With DFT-LDA, we obtain for trigonal In₂CuSn (space group P3̄m1, #164) (remark: doubtful) a mean Fermi velocity ⟨v_F⟩ of 8.659 10⁵ m/s.

Calculations on orthorhombic silver (space group Cmcm, #63) with SevenNet-l3i5 (machine-learned potential) yield an energy relative to fcc of 103.1 meV/atom.

With GGA-PBE, we obtain for tetragonal La₂Pd₃IrSi₄ (space group P4mm, #99) a mean atomic volume of 18.4 Å³ per atom.

Calculations on cubic Hf₃InN₄ (space group Pm3̄m, #221) with GGA-PBE yield a mean atomic volume of 12.2 Å³ per atom.

With PET-MAD-S 1.6 (machine-learned potential), we obtain for trigonal ordered CdS₀.₅Se₀.₅ (space group P3m1, #156) a mean atomic volume of 27.0 Å³ per atom.

Calculations on orthorhombic Pd₃AuCu₄ (space group Pmm2, #25) ([001] axis strained uniaxially by -2%) with GGA-PBEsol yield a mean atomic volume of 13.3 Å³ per atom.

Calculations on CaCu5 (space group P6/mmm) (+1% biaxial strain in the (11-20) plane) with PET-OMat-S (machine-learned potential) yield a mean atomic volume of 15.3 Å³ per atom.

Calculations on a 2D sheet of HfSn₂S₆ with GGA-PBE yield an IP of 6.66 eV.

With GGA-PBEsol, we obtain for BaCd2P2 (space group P-3m1) (+1.6% biaxial strain in the (0001) plane, other dimensions held) a directionally averaged hole effective mass (harmonic mean) of 0.121 m₀.

With LDA+U, we obtain for tetragonal HfVO₄ (space group P4̄m2, #115) (remark: without LO-TO splitting) an ω_max(Γ) of 702 cm⁻¹.

Calculations on cubic SrNbO₃ ([111] axis strained uniaxially by +2.4%) with GGA-PBE (remark: doubtful) yield a density of states N(E) averaged over approximately E_F ± 0.2 eV of 0.241 states/eV per atom.

With PBE+D4, we obtain for trigonal ordered Mg₀.₇₅Zn₀.₂₅O (space group P3m1, #156) (+3% equibiaxial strain in (112̄0), other strain components zero) an average electron effective mass of 0.30 m₀.

Experimentally, unstrained SiC (2H, P63mc) has a band gap of 3.3 eV (298 K, indirect, approximate). With HSE06@PBE, we obtain for 2H-silicon carbide (space group P6₃mc, #186) ((101̄0) in-plane biaxial strain of -1.5%) a calculated band gap of 3.15 eV.

With GGA-PBEsol, we obtain for InAlSb2 (space group R3m) a calculated band gap of 0.45 eV.

With GGA-PBE, we obtain for rhombohedral SiGe₂N₄ (space group R3m, #160) a mean atomic volume of 9.7 Å³ per atom.

With GGA-PBEsol, we obtain for rhombohedral Na₂HCl (space group R3̄m, #166) ((0001) in-plane biaxial strain of +2%) a lattice parameter a of 3.796 Å, a c of 18.08 Å, a density of 1.820 g/cc, a mean nearest-neighbour (NN) spacing of 2.616 Å, a minimum distance from H to its nearest neighbors of 2.570 Å and a largest H–ligand distance in the first coordination shell of 2.570 Å.

With r²SCAN, we obtain for HfTa2C3 (space group P-3m1) a density of states N(E) averaged over approximately E_F ± 0.2 eV of 0.258 states/eV per atom.

Calculations on WCrGe2Si2 (space group Amm2) (+1% biaxial strain in the (001) plane) with GGA-PBE yield a calculated band gap of 0.00 eV.

Calculations on cubic CaHgBi (space group F4̄3m, #216) (cell parameters taken from CaAuBi) with GGA-PBEsol yield a frequency of the lowest Γ-point optical mode (negative values denote imaginary frequencies) of 105.9 cm⁻¹.

When NbO2 (I41/a) is measured, the volume is 11.71 Å³/atom (diffraction). Calculations on rutile NbO2 (space group P42/mnm) with GGA-PBEsol yield a mean atomic volume of 11.6 Å³ per atom.

With GGA-PBE, we obtain for Sn2Ge5C (space group P3m1) a mean atomic volume of 24.0 Å³ per atom.

Calculations on TaSbO5 (space group I4mm) (at 6 GPa) with PBE0@PBE yield a calculated band gap of 4.68 eV.

With DFT-LDA, we obtain for monoclinic potassium hexafluorohafnate (space group C2/c, #15) an average electron effective mass of 2.38 m₀.

Calculations on trigonal MgZn₅O₆ (space group P3m1, #156) ((0001) in-plane biaxial strain of -1%) with rigid-ion Morse (force field) yield a mean atomic volume of 11.6 Å³ per atom.